First-principles data

Crystal  Symmetry  Functional  Result  experimental value
Hf3K2Se6  C2/m  r²SCAN  incompressibility 41 GPa  -
TiTa2  I4/mmm  r²SCAN  net magnetic moment μ 0.0 μB/atom  -
CNSOF5(101) surface  P-1  r2SCAN+rVV10  surface energy per unit area 0.1 J/m^2  -
Hf6C5O(131) surface  C2/m  r²SCAN  work function 3.1 eV  -
WSn2O5  P21/c  HSE  calculated energy gap 3.0 eV  -
mullite-type Al4Bi2O9  -  the study of doping limits (r2SCAN, against HSE06's band edges)  n-type Fermi-level pinning position below the conduction band edge 0.77 eV; p-type doping limit relative to the valence band maximum 0.60 eV  -
ordered CdSiAs1.5P0.5(11-1) surface  C2  r2SCAN+rVV10  semilocal EA 3.89 eV; VBM depth below vacuum (semi-local functional) 5.26 eV  -
CuAg3S2  I41/a  HSE  calculated min. direct gap 1.91 eV; calculated band gap with SOC 1.89 eV; crystal density 6.28 g/cm^3; energy above the convex hull of competing phases 15 meV/atom  CuAg3S2 (jalpaite, I41/amd): band gap = 1.05 eV (298 K, direct), density = 6.82 g/cm³; CuAg3S2 (room-temperature tetragonal, I41/amd): band gap = 1.05 eV (powder, 300 K, diffuse reflectance)
GaLa3C  Pm-3m  r²SCAN  shear elastic modulus 37 GPa; Young's modulus of elasticity 92 GPa  -
Cu3Co2  R-3m  r²SCAN  net magnetic moment μ 0.0 μB/atom  -
AgYSrS3  C2/m  r²SCAN  net magnetic moment μ 0.0 μB/atom  -
Mg5O(OH)8  P-3m1  HSE  calculated energy gap 5.8 eV  -